Calculated properties

| Formula | Space group | experimental value | Theory | E<sub>form</sub> [eV atom⁻¹] |
|---|---|---|---|---|
| monoclinic zirconium tetrachloride | No. 13 | formation enthalpy -982 kJ/mol, or -2.036 eV/atom (298 K) | HSE06 | -1.97 |
| chalcopyrite cadmium germanium arsenide | No. 122 | formation enthalpy -64.8 kJ/mol | RPBE | -0.08 |
| D022 VNi<sub>3</sub> | No. 139 | - | r2SCAN+D3 | -0.23 |
| cubic Ru<sub>2</sub>VSi | No. 225 | - | vdW-DF3-opt2 | -0.54 |
| monoclinic Tl<sub>2</sub>Hg<sub>3</sub>S<sub>4</sub> | No. 15 | - | r2SCAN+rVV10, corrected for spin-orbit coupling | -0.29 |
| orthorhombic SiS2 | Ibam | formation enthalpy -250 kJ/mol (298 K, thermochemical tables) | PBE | -0.68 |
| cubic europium hexaboride | No. 221 | - | BEEF-vdW | -0.48 |
| zinc-blende silver iodide | - | formation enthalpy -14.91 kcal/mol (zinc blende (γ)) | r2SCAN, corrected for spin-orbit coupling | -0.29 |
| PtHg | P4/mmm | - | r2SCAN+rVV10, corrected for spin-orbit coupling | -0.05 |
| cubic perovskite barium stannate | - | - | optB88-vdW | -2.46 |
| orthorhombic cesium tetrachloromercurate | No. 62 | - | r2SCANh | -1.69 |
| D022 TaPd<sub>3</sub> | - | formation enthalpy -144.4 kJ/mol, or -0.3742 eV/atom (direct synthesis calorimetry at 1473 K) | r²SCAN | -0.46 |
| L12 Zr<sub>3</sub>Al | - | - | PBE0 | -0.28 |
| orthorhombic dysprosium(III) sulfide | No. 62 | - | HSE06 | -2.30 |
| hexagonal calcium fluoride phosphate | No. 176 | formation enthalpy -13744 kJ/mol for Ca10(PO4)6F2 (apatite, 298.15 K) | r2SCAN+rVV10 | -3.31 |
| Na2CdGe2Se6 | Cc | - | HSE06+D3 | -0.69 |